Computed values

According to optB88-vdW, Heusler InNi2Mg (space group Fm-3m) (-0.75% biaxial strain in the (001) plane) has an average volume per atom of 14.6 A^3/atom.
According to PET-OMAD-S (machine-learned potential), SrHfO3 (space group P4/mbm) (-4.5% biaxial strain in the (110) plane) has an average volume per atom of 12.6 A^3/atom.
According to SevenNet-0 (machine-learned potential), VZrCN (space group R3m) has an average volume per atom of 10.8 A^3/atom.
According to rVV10, TiPBr (space group P-6m2) (+0.75% biaxial strain in the (0001) plane) has an average volume per atom of 23.8 A^3/atom.
According to DFT-PBEsol, cubic perovskite SrNbO3 (space group Pm-3m) has an average volume per atom of 13.0 A^3/atom. In the lab, SrNbO3 (Pnma) shows a volume of 13.07 Å³/atom (diffraction).
At the DFT-PBEsol level, TiSr2N2Br2 (space group I4/mmm) (at 10 GPa) shows an average volume per atom of 17.0 A^3/atom.
According to DFT-r2SCAN, ZrSiO4 (space group P321) has an average volume per atom of 20.2 A^3/atom. As measured, ZrSiO4 (I41/amd) has a volume of 10.88 Å³/atom (diffraction).
According to RPBE, RbAu (space group Pm-3m) (+1.5% biaxial strain in the (001) plane) has an average volume per atom of 43.6 A^3/atom. When unstrained RbAu (Pm-3m) is measured, the volume is 34.41 Å³/atom (293 K, diffraction).
According to PET-OMAD-S (machine-learned potential), WO3 (space group Pm-3m) (-1% uniaxial strain along [110]) has an average volume per atom of 13.7 A^3/atom. Measurements on unstrained WO3 (P21/c) find a volume of 13.22 Å³/atom (diffraction).
According to EAM (force field), Fe6Co5Ni (space group Cmmm) (-1% biaxial strain in the (001) plane) has an average volume per atom of 11.3 A^3/atom.
According to DFT-PBE, YGaN2 (space group R3m) has an average volume per atom of 15.1 A^3/atom.
At the rSCAN level, hexagonal close-packed Rh (at 1.5 GPa) shows an average volume per atom of 13.8 A^3/atom. Experimentally, Rh (Fm-3m) at ambient pressure has a volume of 13.75 Å³/atom (diffraction).
According to PET-OMat-S (machine-learned potential), Al4Cu3Ni (space group Pmmm) (+3.6% uniaxial strain along [100]) has an average volume per atom of 12.9 A^3/atom.
According to DFT-PBEsol, WC-type MoN (space group P-6m2) has an average volume per atom of 9.9 A^3/atom. In experiments on MoN (P63mc), the volume is 10.01 Å³/atom (diffraction).
At the rev-vdW-DF2 level, BN (space group P-6m2) (at 1.5 GPa) shows an average volume per atom of 8.5 A^3/atom. Experimentally, BN (F-43m) at ambient pressure has a volume of 5.91 Å³/atom (diffraction).
At the r²SCAN+D3(BJ) level, SnSi7C8 (space group P3m1) (-3% uniaxial strain along [0001]) shows an average volume per atom of 10.6 A^3/atom.
At the CHGNet 0.3.0+D3(BJ) (machine-learned potential) level, zinc-blende SiGe (space group F-43m) (at 4 GPa) shows an average volume per atom of 20.4 A^3/atom.
According to PET-OMat-S (machine-learned potential), Pt2CuIn (space group P4/mmm) (+2% uniaxial strain along [100]) has an average volume per atom of 15.9 A^3/atom.
According to GFN1-xTB (tight binding), InB5P6 (space group Amm2) has an average volume per atom of 17.6 A^3/atom.
At the DFT-PBEsol level, Na2SiO3 (space group Cmc2_1) shows an average volume per atom of 12.9 A^3/atom. In the lab, it shows a volume of 12.58 Å³/atom (diffraction).
At the MACE-MPA-0 (machine-learned potential) level, SnZr2HfO8 (space group Amm2) shows an average volume per atom of 11.7 A^3/atom.
At the DFT-PBEsol level, hcp Mg (space group P6_3/mmc) (-1.6% biaxial strain in the (11-20) plane) shows an average volume per atom of 22.0 A^3/atom. In the lab, unstrained Mg (P63/mmc) shows a volume of 23.79 Å³/atom (diffraction).
At the MACE-MPA-0 (machine-learned potential) level, RuBiO3 (space group R3c) (+1.5% biaxial strain in the (0001) plane) shows an average volume per atom of 12.9 A^3/atom.
At the PET-OMAD-S+D3(BJ) (machine-learned potential) level, ordered Cd0.8Hg0.2Te (space group I-4) (+1% biaxial strain in the (001) plane) shows an average volume per atom of 33.2 A^3/atom.